Calculated properties

natisite-type Li2VSiO5
functional: r²SCAN+U
incompressibility: 114 GPa
expt.: bulk modulus 99 GPa (single crystal, 295 K, high-pressure single-crystal XRD to 8.5 GPa)

Li2NiF4 in P4122
functional: r²SCAN+U
remark: the magnetic order is undecided
net magnetic moment μ: 0.29 Bohr magnetons per atom

TbMgCo4 in F-43m, (110) slab
functional: r²SCAN
specific surface energy: 1.70 J/m^2

GaGeO3 in P-31m
functional: r²SCAN
critical tensile strain ε_c at peak stress: 16 %
c-axis ideal tensile strength σ_ideal: 15.23 GPa

YBO3 in Cmcm
functional: HSE
calculated E_g^dir: 7.12 eV

SrZn(CO3)2 in R-3, (10-14) slab
functional: r²SCAN
specific surface energy: 0.43 J/m^2

Ca3NbO6 in R-3
functional: r²SCAN
shear modulus G: 38.1 GPa
Young's modulus E: 102 GPa

Ca2MnF6 in P42/mnm, (110) slab
functional: r²SCAN+U
ionization potential (IP): 5.91 eV